| compound | space group | functional | result | measured |
|---|---|---|---|---|
| CsPHS₃ | #8 | r²SCAN with spin–orbit coupling | valence-band spin splitting 0.00 meV; conduction band spin-splitting energy 0.00 meV | - |
| MgGaF₆ | #225 | DFT (r2SCAN) | formation enthalpy -2.76 eV atom⁻¹ | - |
| inverse perovskite LiBaF₃ | - | hybrid DFT (HSE06) | calculated E_g (direct) 8.75 eV; calculated electronic band gap E_g with SOC included 8.71 eV | optical gap = 10.08 eV (single crystal, VUV absorption edge), band gap = 9.8 eV |
| Mg₂PdGa₃ | #25 | DFT (r2SCAN) | V/N 17.4 Å³/atom | - |